SnPbSeTe (space group R3m), substitutional Sb impurity at the Sn site (SbSn), sublattice concentration 1/7 | rVV10 | cell length a 4.485 Å | c-axis length 22.33 Å | average distance from the dopant site to its 6 nearest neighbors 3.093 Å | lattice volume change on a per-atom basis -0.778 %
TiPtSi (space group Pnma) | PBEsol | cell length a 6.308 Å | unit-cell edge length b 3.784 Å | c-axis length 7.339 Å | mass per unit volume 10.28 g/cc | mean distance to the closest neighbouring atom 2.466 Å | separation of the closest pair of atoms 2.386 Å; vs observed: a = 6.335, b = 3.801, c = 7.336 Å (powder XRD, on the paper's own axes)
GaAl5As6 (space group Cm) | PBE | cell length a 15.05 Å | unit-cell edge length b 4.054 Å | c-axis length 9.670 Å | mass per unit volume 3.827 g/cc | mean distance to the closest neighbouring atom 2.481 Å | angle between the a and c axes of the conventional cell 105.8 deg
Si₃Ge₂Sn (space group P3m1), substitutional Sb impurity at the Sn site (SbSn), sublattice concentration 1/4 | PBEsol | cell length a 4.020 Å | c-axis length 9.873 Å | average distance from the dopant site to its 4 nearest neighbors 2.609 Å | lattice volume change on a per-atom basis -0.057 %